First-principles data

crystal & space group & system & functional & remark & net magnetic moment μ [μ_B/atom] & experiment \\
\hline
As$_{2}$CrGa$_{2}$ & Ibam & - & GGA-PBEsol & - & 0.38 & - \\
BaO$_{6}$RhSc & P312 & - & GGA-PBEsol & - & 0.22 & - \\
CaFe2B2 & I4/mmm & - & HSE & - & 0.00 & - \\
trirutile O$_{6}$Ta$_{2}$V & - & (100) plane strained biaxially by +2% & r²SCAN & not the ground state & 0.33 & - \\
MnCr2GeS6 & R3 & R3 order with 75% unlike pairs & GGA-PBEsol & - & 0.70 & - \\
Fe$_{5}$Ga$_{6}$Mn & Immm & - & HSE & not the ground state & 1.33 & - \\
Mn$_{5}$NiRh$_{4}$ & P3m1 & - & r²SCAN & - & 2.09 & - \\
CoMnNi$_{2}$Pd$_{2}$ & P2/m & - & PBEsol+SOC & - & 1.16 & - \\
CrN$_{4}$WZr$_{2}$ & C2/m & lattice parameters set to Zr$_{2}$TiWN$_{4}$ values & GGA-PBEsol & - & 0.31 & - \\
CoPbRh$_{2}$ & I4/mmm & shear strain of +4.5% between the [001] and [100] directions & optB86b-vdW & - & 0.53 & - \\
AgCo4Ni3 & P3m1 & -1.5% biaxial strain in the (0001) plane & GGA-PBEsol & - & 1.03 & - \\
CrTi2SiC4 & P3m1 & on the lattice of WTi2SiC4 & WC & - & 0.25 & - \\
Co$_{2}$RhSc$_{3}$ & I4/mmm & I4/mmm atomic arrangement with 67% mixed pairs & GGA-PBEsol & - & 0.03 & - \\
CrO$_{2}$V & R$\bar{3}$m & - & GGA-PBEsol & not the ground state & 0.75 & - \\
CuFeRh & P4/nmm & - & GGA-PBEsol & - & 0.80 & - \\
Ni$_{3}$Pu & Pm$\bar{3}$m & - & HSE & doubtful & 1.16 & - \\
Nb2MnFeIr2Al2 & P-4m2 & +1.5% biaxial strain in the (001) plane & HISS & doubtful: the cells may be in different spin or electronic states, so their differences needn't come from the stated change & 0.12 & - \\
CoGeO$_{3}$ & R32 & - & HSE & - & 0.60 & - \\
Co$_{2}$Cu$_{3}$NiSn$_{2}$ & Pm & +0.5% uniaxial deformation along [001] & GGA-PBEsol & - & 0.23 & - \\
EuHg & Pm-3m & - & HSE12s & - & 3.63 & - \\
AlCrF$_{6}$ & P4/mmm & P4/mmm atomic arrangement with 67% mixed pairs & HISS & - & 0.38 & - \\
In$_{3}$O$_{6}$V & R3 & AFM stacking of FM (10$\bar{1}$0) layers & r²SCAN & - & 0.00 & - \\
RuTaO4 & P2/c & - & MN15-L & - & 0.17 & - \\
BaMoO$_{6}$P & P$\bar{3}$1c & - & r²SCAN & - & 0.11 & - \\
Co$_{2}$Nb$_{3}$PtSi$_{3}$ & P3m1 & - & LDA & - & 0.00 & - \\
TaFe4Zn & F-43m & - & HISS & - & 1.60 & - \\
Co$_{3}$Cu$_{8}$ & C2/m & - & r²SCAN & - & 0.49 & - \\
Cs$_{2}$F$_{6}$Ru & Fm$\bar{3}$m & - & GGA-PBEsol & - & 0.22 & - \\
L21 Co$_{2}$MnSn & - & +3% uniaxial deformation along [110] & HSE & doubtful: the cells may be in different spin or electronic states, so their differences needn't come from the stated change & 1.56 & unstrained Co2MnSn (Fm-3m): saturation moment per atom = 1.27 μB (saturation magnetisation) \\
Zr8FeCoZn2 & I4/mmm & - & GGA-PBEsol & - & 0.11 & - \\
CrAu2 & Pnma & at 6 GPa & HSE & - & 0.00 & - \\
NiCo2Ir2ZnGa2 & P4mm & - & BEEF-vdW & - & 0.33 & - \\